Calculated properties

Formula	Symmetry	System	lab value	Functional	Remark	Magnetic moment [μB per atom]
Sr₂LuFeO₆	No. 225	-2% (001) biaxial strain	-	DFT-r2SCAN	not the ground state	0.3
VSnO₄	No. 109	up-up-down-down antiferromagnetic order	-	DFT (LDA)	-	0.0
MnCoGe	No. 189	-	MnCoGe (Pnma): saturation moment per atom = 1.387 μB (polycrystal, 5 K, SQUID magnetometry)	LDA (VWN)	-	1.2
VAu₃	No. 139	-	-	DFT-PBEsol	not the ground state	0.6
CuCo₂IO₆	No. 146	-	-	DFT-PBEsol	-	0.4
V₂Sn₃SSe₉	No. 156	in the Ta₂Sn₃SSe₉ lattice	-	DFT-PBEsol	-	0.1
Au₅CoCu₄Bi₂	No. 8	in the Ni₅CoCu₄Bi₂ lattice	-	DFT-PBEsol	-	0.1
Fe₃Co₄Si₂	No. 164	-	-	HISS	-	1.6
HfFe₂B₂	No. 139	+1.5% (001) biaxial strain	-	mBEEF	-	0.0
MnFe2Ni	P4/mmm	-	-	DFT-r2SCAN	-	2.5
Zr₂Ti₂CrN₅	No. 8	120° spin-spiral state	-	DFT-r2SCAN	-	0.0
CaMnF₆	No. 149	-	-	DD-RSH-CAM	-	0.4
HfFeSb	No. 186	-	-	DFT-r2SCAN	-	0.4
Fe2Co3PtNi2	Cmmm	-	-	DFT-PBEsol	-	1.5
Ni₃O	No. 182	in the Ni₃N lattice	-	DFT-r2SCAN	-	0.7
Mn4FePd3	Pmmm	-	-	DFT-PBEsol	-	2.2